{"compound": "SnO (tin(II) oxide)", "space_group": "Cmc2_1, orthorhombic", "method": "SevenNet-0 (machine-learned potential)", "remark": "doubtful: it includes the strain energy of another functional's geometry", "formation energy [eV per atom]": -1.2, "expt.": "SnO (P4/nmm): formation enthalpy -280.7 kJ/mol (298 K)"}
{"compound": "HfTi2TaSi4", "space_group": "Pmmm", "system": "at 8 GPa", "method": "r²SCAN", "volume [Å³ per atom]": 15}
{"compound": "chalcopyrite BeGeP2", "system": "under uniaxial strain of -3% in the [001] direction", "method": "SCAN", "calculated smallest direct gap [eV]": 1.136}
{"compound": "TiTaNb5N7", "space_group": "I4mm, tetragonal", "method": "r2SCAN+rVV10", "density of states within about 0.4 eV of the Fermi level [states/eV per atom]": 0.417}
{"compound": "HfZrN", "space_group": "Cmmm", "system": "+2% uniaxial strain along [010], other dimensions held", "method": "r²SCAN", "mean distance to the nearest neighbour [Å]": 2.252, "shortest distance from N to its first shell of neighbours [Å]": 2.234, "longest distance from N to its first shell of neighbours [Å]": 2.317}
{"compound": "marcasite-type iron diselenide", "method": "PBE+D3(BJ)", "lattice constant a [Å]": 4.745, "lattice constant b [Å]": 5.718, "lattice constant c [Å]": 3.559, "density [g/cm³]": 7.353, "mean distance to the nearest neighbour [Å]": 2.340, "shortest distance from Fe to another atom [Å]": 2.340, "expt.": "a = 4.801, b = 5.787, c = 3.586 Å (single crystal, on the paper's own axes), density 7.05 g/cm³ (marcasite, from X-ray cell)"}
{"compound": "BaNi2Sb2O8", "space_group": "R3, rhombohedral", "method": "revPBE", "calculated band gap [eV]": 0.4}
{"compound": "LiCoOsO4", "space_group": "P4_122, tetragonal", "method": "PBE+U", "formation energy [eV per atom]": -1.6}
{"compound": "TiSiC2", "space_group": "P3m1", "system": "+1.5% biaxial strain in the (0001) plane", "method": "GW (G0W0@PBEsol)", "calculated smallest direct gap [eV]": 1.898}
{"compound": "HgBaBi", "space_group": "P-6m2", "method": "LDA", "volume [Å³ per atom]": 34}
{"compound": "LiCrRu2", "space_group": "Fm-3m, cubic", "method": "PET-MAD-S 1.6 (machine-learned potential)", "lowest optical phonon at the zone centre (negative if imaginary) [cm⁻¹]": 154.1}
{"compound": "wurtzite AlAs", "space_group": "P63mc", "method": "PBE+D3(BJ)", "volume [Å³ per atom]": 23, "expt.": "AlAs (F-43m): volume 22.67 Å³/atom (diffraction)"}
{"compound": "MoCoSi", "space_group": "F-43m, cubic", "system": "-2% (001) biaxial strain", "method": "GGA-PBEsol", "magnetic moment [μB per atom]": 0.2}
{"compound": "zinc-blende InP", "space_group": "F-43m", "method": "LAK", "formation energy [eV per atom]": -0.5, "expt.": "formation enthalpy -88.7 kJ/mol (298 K)"}
{"compound": "In2AlSbAs2", "space_group": "I-4m2, tetragonal", "system": "-3% (001) biaxial strain", "method": "PET-OMat-S (machine-learned potential)", "volume [Å³ per atom]": 29}
{"compound": "Ga3AlB2N6", "space_group": "P3m1, trigonal", "method": "rev-vdW-DF2", "volume [Å³ per atom]": 10}
{"compound": "PbSiGe2", "space_group": "P-4m2, tetragonal", "method": "GGA-PBE", "volume [Å³ per atom]": 27}
{"compound": "SnSe2 (stannic selenide)", "space_group": "Ibam, orthorhombic", "system": "under uniaxial strain of +1.5% in the [100] direction", "method": "LDA", "volume [Å³ per atom]": 29, "expt.": "unstrained SnSe2 (P-3m1): volume 25.74 Å³/atom (diffraction)"}
{"compound": "Ba2TiZrO6", "space_group": "P4/mmm, tetragonal", "method": "LAK", "hole mass (harmonic mean over directions) [m_e]": 1.389}
{"compound": "PdNi3GeSi3", "space_group": "Pm", "system": "-0.75% biaxial strain in the (100) plane", "method": "GGA-PBEsol", "longest distance from Ge to its first shell of neighbours [Å]": 2.798, "strain normal to the (100) plane [%]": 0.683}
{"compound": "ordered Ga0.75Al0.25As", "space_group": "Pmm2, orthorhombic", "method": "GGA-PBE", "remark": "doubtful", "density [g/cm³]": 4.656}
{"compound": "ordered Mg0.5Zn0.5O", "space_group": "Pmn2_1, orthorhombic", "system": "-2% (001) biaxial strain", "method": "HSE06@PBE", "calculated smallest direct gap [eV]": 3.645, "expt.": "Mg0.5Zn0.5O (alloy, P63mc): band gap 4.5 eV (film)"}
{"compound": "TiWO5", "space_group": "I4mm, tetragonal", "system": "at a pressure of 20 GPa", "method": "GGA-PBEsol", "calculated smallest direct gap [eV]": 1.010}
{"compound": "Pt6Au5Zn", "space_group": "P-6m2, hexagonal", "system": "+1.6% (10-10) biaxial strain", "method": "GGA-PBEsol", "density of states within about 0.4 eV of the Fermi level [states/eV per atom]": 0.538, "energy relative to the unstrained cell [meV/atom]": 7.774, "mean in-plane stress, positive in tension [GPa]": 4.881}
{"compound": "Sn2GeC", "space_group": "Pmm2", "method": "GGA-PBE", "remark": "without LO-TO splitting", "highest zone-center phonon [cm⁻¹]": 593}
{"compound": "Ca3PbS", "space_group": "Pm-3m, cubic", "system": "at a pressure of 1 GPa", "method": "rSCAN", "remark": "doubtful: differences from other cells or methods may come from unequal k-meshes, smearings or other settings", "longitudinal speed of sound in a polycrystal [km/s]": 4.623, "transverse speed of sound in a polycrystal [km/s]": 2.808, "elastic Debye temperature [K]": 298.8}
{"compound": "Al3BN4", "space_group": "P3m1, trigonal", "method": "PBE0", "calculated smallest direct gap [eV]": 6.748}
{"compound": "cubic zirconium(IV) oxide", "space_group": "Fm-3m, cubic", "system": "at a pressure of 10 GPa", "method": "SevenNet-0 (machine-learned potential)", "volume [Å³ per atom]": 11, "expt.": "ZrO2 (Fm-3m) at ambient pressure: volume 10.99 Å³/atom (diffraction)"}
{"compound": "K6Si2O7", "space_group": "P2_1/c, monoclinic", "method": "LDA", "electron effective mass [electron masses]": 0.47}
{"compound": "orthorhombic dicalcium silicide", "system": "under uniaxial strain of -3% in the [010] direction", "method": "GW (G0W0@PBE)", "calculated band gap [eV]": 0.8, "expt.": "unstrained Ca2Si (Pnma): band gap 0.9 eV (298 K)"}
{"compound": "Ge2InSb3Te4Se4", "space_group": "Cm, monoclinic", "method": "PET-OMAD-S (machine-learned potential)", "lowest optical phonon at the zone centre (negative if imaginary) [cm⁻¹]": -78.35}
{"compound": "Mg2TeS", "space_group": "P4/mmm", "method": "SevenNet-l3i5 (machine-learned potential)", "bulk modulus [GPa]": 55}